DFT results

| Compound | Symmetry | Case | observed | Theory | Remark | Result |
|---|---|---|---|---|---|---|
| Ca1 O4 Sr1 | C2 | biaxially strained by -1.5% in the (001) plane | - | DFT-r2SCAN | - | min. optical phonon freq. at Γ (imag. as negative) 133.4 cm-1; average lattice thermal conductivity at 300 K 5.877 W/m·K; orientation-averaged phonon thermal conductivity at 300 K for isotopically pure material 5.897 W/m·K |
| HfCuP | P-6m2 | - | - | DFT-PBEsol | - | atomic volume 14.5 Å^3/atom |
| Cl6 Hg1 Pt1 | C2/m | +1.5% uniaxial deformation along [001] | - | vdW-DF | - | strain energy 0.451 meV atom⁻¹; axial stress under uniaxial loading (tensile positive) 0.345 GPa |
| Ga4 O7 Sr1 | C2/c | - | - | DFT-r2SCAN | without LO-TO splitting | highest Γ-point phonon frequency 829 cm-1 |
| Al6 As3 Ga1 N4 | R3m | - | - | DFT (LDA) | - | enthalpy of formation -0.63 eV/atom |
| AlIn3Se8 | Cm | - | - | PBEsol+D3(BJ) | doubtful: it includes the strain energy of another functional's geometry | formation energy referenced to the C2/m phases of InSe2 and AlSe2 16.07 meV atom⁻¹ |
| Al4 N1 P3 | Pm-3m | - | - | DFT-r2SCAN | - | atomic volume 14.3 Å^3/atom |
| Co2AlSi2 | P-3m1 | +1.5% biaxial strain in the (10-10) plane | - | r2SCAN+rVV10 | - | near-Fermi-level density of states (DOS, window half-width ≈ 0.2 eV) 0.286 states/eV per atom |
| Ba1 P2 Zr1 | R-3m | - | - | vdW-DF-C09 | - | near-Fermi-level density of states (DOS, window half-width ≈ 0.2 eV) 0.193 states/eV per atom; Fermi-surface average of vF 5.527 10⁵ m/s |
| Be1 Hg1 Mn1 Te3 | Imm2 | - | - | revPBE0 | not the ground state | highest spin magnetic moment among all atomic sites 4.659 Bohr magnetons |
| Ga1 Ni1 V1 | I4mm | - | - | MACE-MPA-0 (machine-learned potential) | - | C44 108.5 GPa; VRH Poisson's ratio 0.307; isotropic aggregate VP 5.642 km s⁻¹; speed of sound (shear waves, polycrystal) 2.978 km s⁻¹; ΘD (elastic) 424.4 K |
| rock-salt cesium fluoride | - | uniaxially strained by +1.6% along [001], zero transverse strain | - | DFT-r2SCAN | - | mean distance to the closest neighbouring atom 3.007 angstrom; minimum first-shell distance around F 3.007 angstrom; maximum first-shell bond length around fluorine 3.055 angstrom |
| SrS | R3m | - | SrS (Fm-3m): volume = 27.14 Å³/atom (diffraction) | DFT-PBEsol | - | atomic volume 26.7 Å^3/atom |
| indium monoselenide | P-1 | - | - | rVV10 | - | atomic volume 27.9 Å^3/atom |
| AuBC4N4 | P-43m | - | - | MS2 | - | atomic volume 18.3 Å^3/atom |
| Ca3 Eu1 Zn2 | P4mm | - | - | PBEsol+U+SOC | - | near-Fermi-level density of states (DOS, window half-width ≈ 0.2 eV) 0.746 states/eV per atom; highest spin magnetic moment among all atomic sites 6.752 Bohr magnetons; maximum absolute m_orb over all atomic sites 0.035 Bohr magnetons |
| rutile stannic oxide | P4_2/mnm | - | band gap = 3.6 eV (300 K, optical) | DFT-PBEsol | - | theoretical energy gap 0.88 eV |
| Au1 C2 Nb4 Si1 | P-6m2 | - | - | DFT-r2SCAN | - | density 8.884 g/cm³; mean distance to the closest neighbouring atom 2.337 angstrom; lattice constant a 3.220 angstrom; length of lattice vector c 12.92 angstrom; ⟨d⟩ from the Si site to its 12 NNs 2.936 angstrom |
| N1 P3 Pt2 | P2_1 | -4.5% uniaxial deformation along [010] | - | DFT-HSE06 | - | theoretical direct band gap 1.278 eV |
| RhPdCuAl | F-43m | +3% biaxial strain in the (111) plane | - | mBEEF | - | near-Fermi-level density of states (DOS, window half-width ≈ 0.2 eV) 0.314 states/eV per atom; Fermi-surface average of vF 5.812 10⁵ m/s; strain energy 23.81 meV atom⁻¹; average in-plane normal stress (+ tensile, − compressive) 9.920 GPa |
| Mg3 Se4 Zn1 | P-43m | - | - | PET-OMat-S (machine-learned potential) | - | isotropic aggregate VP 4.463 km s⁻¹; speed of sound (shear waves, polycrystal) 2.269 km s⁻¹; ΘD (elastic) 255.1 K |
| SrPdCd4 | P-6m2 | - | - | DFT-HSE06 | - | near-Fermi-level density of states (DOS, window half-width ≈ 0.2 eV) 0.435 states/eV per atom; G_Hill 21.90 GPa; VRH Young's modulus 57.83 GPa; C11 77.03 GPa; C12 34.22 GPa; C13 41.15 GPa |
| half-Heusler HfIrBi | - | - | - | r2SCAN-L | - | atomic volume 22.3 Å^3/atom |
| LiTl4F5 | I4/m | - | - | DFT-r2SCAN | - | orientationally averaged effective hole mass (harmonic average) 1.208 mₑ |